Simulation summary

| Crystal | Space group | System | Method | Remark | Result | measured |
|---|---|---|---|---|---|---|
| indium aluminum antimonide (InAlSb2) | P3m1, trigonal | +1% [11-20] uniaxial strain | PBEsol+D3(BJ) | doubtful: the gap is so narrow that the bands may be inverted | mean electron effective mass 0.03 m_e | - |
| K6PAs | P-6m2, hexagonal | - | DFT-PBE | - | lattice constant a 5.804 Å; lattice constant c 10.27 Å; density 1.888 g/cm³; mean distance to the nearest neighbour 3.360 Å | - |
| WC-type MoN | P-6m2 | - | DFT-PBE | - | density of states within about 0.2 eV of the Fermi level 0.559 states/eV per atom; mean Fermi velocity 6.159 10⁵ m/s | - |
| tantalum nickel silicide (TaNiSi) | F-43m, cubic | - | DFT-PBEsol | - | elastic constant C44 80.96 GPa; Poisson's ratio (Hill average) 0.327; longitudinal speed of sound in a polycrystal 5.535 km/s; transverse speed of sound in a polycrystal 2.807 km/s; elastic Debye temperature 382.2 K | - |
| AuCuSn2 | P-3m1 | -1.2% uniaxial strain along [0001] | DFT-PBEsol | - | lattice constant a 4.246 Å; lattice constant c 5.170 Å; density 10.24 g/cm³; mean distance to the nearest neighbour 2.653 Å; shortest distance from Sn to its first shell of neighbours 2.720 Å; longest distance from Sn to its first shell of neighbours 2.826 Å | unstrained AuCuSn2 (P-3m1): a = 4.26, c = 5.269 Å (single crystal, X-ray diffraction) |
| PbSe | - | sheet | DFT-PBEsol | - | ionization energy 4.40 eV | - |
| Hf6NbC4N3 | R3m, rhombohedral | - | DFT-PBEsol | - | formation energy -1.35 eV/atom | - |
| indium gallium aluminum oxide (In2GaAlO6) | P-6m2, hexagonal | biaxial ε_∥ = +2%, (11-20) plane | DFT-PBEsol | - | volume 11.5 Å³/atom | - |
| AlSe (aluminum monoselenide) | - | isolated sheet | DFT (r2SCAN) | - | mean electron effective mass 0.35 m_e | - |
| Cu2InAlO4 | P-3m1 | - | DFT-PBE | - | elastic constant C33 407.2 GPa; elastic constant C44 25.46 GPa; Poisson's ratio (Hill average) 0.349; longitudinal speed of sound in a polycrystal 5.944 km/s; transverse speed of sound in a polycrystal 2.865 km/s; elastic Debye temperature 416.2 K | - |
| intermetallic CoNi3 | R-3m, rhombohedral | - | DFT-PBEsol | - | lattice constant a 2.443 Å; lattice constant c 24.04 Å; density 9.422 g/cm³; mean distance to the nearest neighbour 2.440 Å; shortest distance from Ni to another atom 2.438 Å | - |
| L21 NbRu2Al | - | pressure: 3 GPa | PET-OMat-S (machine-learned potential) | - | volume 14.7 Å³/atom | NbRu2Al (Fm-3m) at ambient pressure: volume 14.43 Å³/atom (diffraction) |